Computed values

- TiW2NiSi4 (Pm), -1.2% uniaxial strain along [010]: r2SCAN+rVV10 cell volume per atom 13.5 Å³/atom
- Mg₂Hg₃S₄Se (Imm2): PBEsol cell volume per atom 24.9 Å³/atom
- KAlSeTe (I212121): r2SCAN cell volume per atom 32.7 Å³/atom
- Gd₂NiZn₃ (Pmm2), uniaxial strain ∥ [010]: -0.75%: PET-OMat-S (machine-learned potential) cell volume per atom 20.0 Å³/atom
- Pt₃AuZn₄ (P4/mmm), uniaxial strain ∥ [100]: +1.5%: MACE-MPA-0 (machine-learned potential) cell volume per atom 15.0 Å³/atom
- COTe (R3m), uniaxial strain ∥ [112̄0]: +2%: r2SCAN+D3(BJ) cell volume per atom 27.8 Å³/atom
- C₁₆H₁₀ZnN₄S₄ (C2), biaxially strained by -1% in the (010) plane: MACE-MPA-0+D3(BJ) (machine-learned potential) (remark: doubtful: it relaxed to a cell whose proportions differ from the given one's by over 8%) cell volume per atom 12.4 Å³/atom
- Cd₆S₂SeTe₃ (P3m1): PBEsol cell volume per atom 29.6 Å³/atom
- Ba₂HgBi₂ (Ibam): r2SCAN cell volume per atom 40.3 Å³/atom
- B2 CoGa (Pm-3m), at 20 GPa: WC cell volume per atom 10.8 Å³/atom; vs expt.: CoGa (Pm-3m) at ambient pressure: volume = 11.98 Å³/atom (diffraction)
- Ba2SrRuS6 (I4/m), at 1.5 GPa: PET-OMat-S (machine-learned potential) cell volume per atom 24.7 Å³/atom
- SnReTe₄ (P2/m): r2SCAN+rVV10 cell volume per atom 28.2 Å³/atom
- Cu₂Ga₄S₆IBr (P1), pressurized to 3 GPa: PBEsol cell volume per atom 20.7 Å³/atom
- WGaBr₆ (F4̄3m): SOGGA cell volume per atom 30.6 Å³/atom
- barium titanium oxide (BaTiO₃) (I4/m): MACE-MPA-0 (machine-learned potential) cell volume per atom 15.8 Å³/atom; vs expt.: BaTiO3 (R3m): volume = 12.83 Å³/atom (diffraction)
- C₄H₉PO₄Se (Pc): rVV10 cell volume per atom 11.2 Å³/atom
- MgAl₁₀O₁₆ (R3m), uniaxial strain ∥ [11̄00]: +0.8%: PBEsol cell volume per atom 9.4 Å³/atom
- TaF3Cl (Pm-3m): r2SCAN (remark: doubtful) cell volume per atom 13.3 Å³/atom
- GdOCl (P4/nmm): r2SCAN cell volume per atom 17.4 Å³/atom
- KGdSeS (P2/m): SevenNet-l3i5+D3(BJ) (machine-learned potential) cell volume per atom 27.4 Å³/atom
- V₂Ni (I4/mcm): PET-OMat-S (machine-learned potential) cell volume per atom 12.9 Å³/atom
- B1 scandium mononitride: r2SCAN cell volume per atom 11.4 Å³/atom; vs expt.: volume = 11.39 Å³/atom (diffraction)
- Nb2MoO6 (P3): PET-OMAD-S (machine-learned potential) cell volume per atom 11.2 Å³/atom
- OsGa₂ (Fddd): PET-OMAD-S (machine-learned potential) cell volume per atom 14.0 Å³/atom
- Ti₂CrIr₂NiAl₂ (P4̄m2): BEEF-vdW cell volume per atom 13.9 Å³/atom
- NaSrRhF6 (P312), +2.4% biaxial strain in the (0001) plane: PBEsol cell volume per atom 15.2 Å³/atom
- Hg₃STe₂ (Imm2): PET-OMat-S (machine-learned potential) cell volume per atom 33.3 Å³/atom
- ScAgSe₂ (P3̄m1), biaxially strained by +1.5% in the (101̄0) plane: PBEsol cell volume per atom 21.1 Å³/atom
- Ga₄NP₃ (P3m1), uniaxial strain ∥ [11̄00]: +2%: PBEsol cell volume per atom 18.0 Å³/atom
- Ru₂PtPdNi₄ (Pmm2): r2SCAN cell volume per atom 12.5 Å³/atom
- InGaB₂N₄ (I4̄2m): MACE-MPA-0 (machine-learned potential) cell volume per atom 9.3 Å³/atom
- CsTmS2 (P63/mmc): HSE06 cell volume per atom 28.4 Å³/atom